Q: What does r²SCAN give for bismuth oxyselenide (I4/mmm, tetragonal)?
A: The ΔHf is -1.07 eV/atom.
In the lab, it shows a formation enthalpy of -437.7 kJ/mol (298 K, temperature dependence of measured decomposition pressure).

Q: What does GGA-PBEsol give for ordered Hf0.5Ti0.5O2 (P21, monoclinic)?
A: The ΔHf is -3.35 eV/atom.
In experiments on HfTiO4 (orthorhombic alpha-PbO2 type, disordered, Pbcn), the formation enthalpy is -2034 kJ/mol (powder, 298 K, oxide-melt solution calorimetry with tabulated oxide enthalpies).

Task: estimate the SevenNet-l3i5 (machine-learned potential) result for InAlO3 (Cc).
Answer: ΔHf -2.20 eV/atom

Q: What does LDA give for ordered Zr0.5Ti0.5SnS4 (P2, monoclinic)?
A: The ΔHf is -1.00 eV/atom.